Experiment gives GeS (Pnma) a smallest direct gap of 1.59 eV (single crystal, 295 K, photoreflectance). We ran DFT-LDA on orthorhombic GeS in Pnma and found that its computed Eg^dir is 1.056 eV. When Na4SSe in P4/mmm, no. 123 (-2% biaxial strain in the (001) plane) is calculated with GW (G0W0 from PBE), the computed Eg^dir is 3.971 eV. When CuPt-ordered In2PAs in R3m is calculated with HSE06 hybrid DFT, the computed Eg^dir is 0.866 eV. We ran revPBE on CaAl2ZrO6 in P4/mmm, no. 123 and found that its computed Eg^dir is 2.479 eV. When SnC2O6 in C222, no. 21 is calculated with PBEsol0, the computed Eg^dir is 4.722 eV. We ran GW (G0W0 from PBE) on delafossite CuInO2 in R-3m and found that its computed Eg^dir is 1.636 eV. We ran HSE06@PBE on GaAl2BN4 in Pmm2, no. 25 (at 8 GPa) and found that its computed Eg^dir is 3.318 eV. Experiment gives WO3 (P21/c) a smallest direct gap of 3.5 eV (direct optical gap, photoelectrochemical). When hexagonal WO3 in P6/mmm is calculated with GGA-PBE, the computed Eg^dir is 1.388 eV. When In2AlPAs2 in Imm2 is calculated with RPBE, the computed Eg^dir is 0.473 eV. When Cs3YBr6 in Fm-3m, no. 225 (at 3 GPa) is calculated with WC, the computed Eg^dir is 4.368 eV. We ran r2SCAN+D3(BJ) on Na4SrSe2F2 in P4/mmm, no. 123 and found that its computed Eg^dir is 1.846 eV. We ran PBE0 on K2Ge2Se5 in P21/m (+2.25% shear strain between [001] and [010]) and found that its computed Eg^dir is 3.570 eV.